* rock-salt GaAs [Fm-3m]: GFN1-xTB (tight binding) elastic Debye temperature θD 232.8 K; vs lab value: GaAs (cubic, F-43m): Debye temperature = 344 K
* ZnSiO₃ [C2/m, #12], +1% uniaxial strain along [010]: PBE electron effective mass 0.31 mₑ
* zirconium hafnium oxide Zr₂HfO₆ [P3̄m1, #164]: HSE06 theoretical Eg 5.00 eV
* cobalt platinum silicide CoPt₃Si₄ [Pm, #6], +1.5% biaxial strain in the (001) plane: LAK theoretical Eg 0.00 eV
* lead indium oxide PbIn₂O₄ [Ama2, #40]: HSE06@PBE theoretical Eg (direct) 3.649 eV
* magnesium indium oxide Mg₂In₂O₅ [P6₃/mmc, #194]: MACE-MPA-0 (machine-learned potential) compression modulus 122 GPa
* marcasite FeS₂, +1.6% uniaxial strain along [001], other dimensions held: LDA min. optical phonon freq. at Γ (imag. as negative) 209.8 cm^-1
* InAl₄P₂As₃ [R3m, #160], +2% uniaxial strain along [0001], other dimensions held: PBE+D3(BJ) hole effective mass mh* harmonically averaged over directions 0.293 mₑ
* In₂Ga₂Se₃Te [P3m1, #156]: PBE+D3(BJ) formation energy per atom -0.45 eV/atom
* MoCrSe6 [Pm], at 1.5 GPa: r2SCAN (remark: doubtful) density of states within about 0.2 eV of the Fermi energy 0.240 states/eV per atom
* niobium tin selenide NbSnSe₄ [P3̄m1, #164]: LDA (remark: doubtful: it includes the strain energy of another functional's geometry) formation energy per atom -0.55 eV/atom
* silver lithium tantalum oxide AgLiTa₂O₆ [Cmmm, #65], at 3 GPa: PBE hole effective mass mh* harmonically averaged over directions 0.866 mₑ
* LiOsSn2O6 [Fm-3m]: MACE-MPA-0 (machine-learned potential) formation energy per atom -1.27 eV/atom
* cobalt zinc oxide CoZnO₂ [Cm, #8], -2.25% biaxial strain in the (001) plane, other dimensions held: PBEsol density of states within about 0.4 eV of the Fermi energy 0.363 states/eV per atom, maximum local spin moment 2.209 μ_B, E_strained − E_unstrained 12.64 meV/atom, direction-averaged in-plane stress σip (positive for tension) -7.851 GPa
* BaAl₄ intermetallic [I4/mmm, #139], +1.5% uniaxial strain along [001]: BLYP density of states within about 0.2 eV of the Fermi energy 0.278 states/eV per atom, E_strained − E_unstrained 1.491 meV/atom, applied uniaxial stress (σ > 0 for tension) 1.198 GPa
* ordered Ge₀.₁₂₅Si₀.₈₇₅C [P3m1, #156]: PBE density 3.542 g/cm^3, ⟨dNN⟩ 1.900 Å, unit-cell parameter a 3.115 Å, lattice constant c 20.38 Å, mean distance between the germanium site and the 4 closest atoms 1.952 Å
* K2Na2OI2 [I4/mmm], at 1 GPa: LDA theoretical Eg (direct) 1.376 eV
* rock-salt AgCl [Fm-3m], -1.5% uniaxial strain along [110]: PBEsol+D3 volume 19.6 Å³ per atom; vs lab value: unstrained AgCl (Fm-3m): volume = 21.33 Å³/atom (diffraction)
* FeCoPtNi [Pmmm], -2% uniaxial strain along [010]: LDA net magnetic moment μ 1.32 μB per atom; vs lab value: unstrained FeCoPtNi (alloy, Fm-3m): saturation moment per atom = 1.452 μB (50 K, isothermal magnetization)
* Ga2AlN3 [P3m1]: PBEsol unit-cell parameter a 3.158 Å, lattice constant c 15.38 Å, density 5.213 g/cm^3, ⟨dNN⟩ 1.919 Å
* lithium lanthanum gold oxide LiLa₄AuO₈ [Cmmm, #65]: PBE hole effective mass mh* harmonically averaged over directions 4.063 mₑ
* Mn₂Fe₃Co₃ intermetallic [Pmm2, #25], +3.6% uniaxial strain along [100]: PBEsol (remark: doubtful) density of states within about 0.2 eV of the Fermi energy 1.263 states/eV per atom, spin polarisation in the vicinity of the Fermi level 14.22 %, maximum local spin moment 1.825 μ_B, E_strained − E_unstrained 14.21 meV/atom, applied uniaxial stress (σ > 0 for tension) 12.12 GPa
* kappa-AlCo₃C: PBEsol (remark: doubtful) density of states within about 0.2 eV of the Fermi energy 0.491 states/eV per atom
* thallium yttrium sulfide TlYS₂ [R3̄m, #166]: PET-OMat-S (machine-learned potential) min. optical phonon freq. at Γ (imag. as negative) 44.45 cm^-1